PbFCl-type GdOCl: theory against experiment

Lattice constant a. Calculations give 3.903 Å with DFT (PBEsol). Measurements give 3.95 Å and 3.95 Å (PbFCl type).

Formation energy. Calculations give -2.454 eV/atom with SevenNet-0 (machine-learned potential), -2.475 eV/atom with HSE06 hybrid DFT, -3.06 eV/atom with DFT (PBE), -3.466 eV/atom with r2SCAN+rVV10, -3.379 eV/atom with r2SCAN meta-GGA, -2.759 eV/atom with GAM, -3.179 eV/atom with DFT (PBEsol) and -3.068 eV/atom with SevenNet-l3i5 (machine-learned potential). In the lab it is -994.6 kJ/mol, or -3.436 eV/atom (formation enthalpy, powder, 298 K, oxide melt drop solution calorimetry) and -980.7 kJ/mol, or -3.388 eV/atom (formation enthalpy, powder, average of published experimental values).

Lattice constant c. Calculations give 6.642 Å with DFT (PBEsol). Measurements give 6.672 Å (PbFCl type) and 6.671 Å.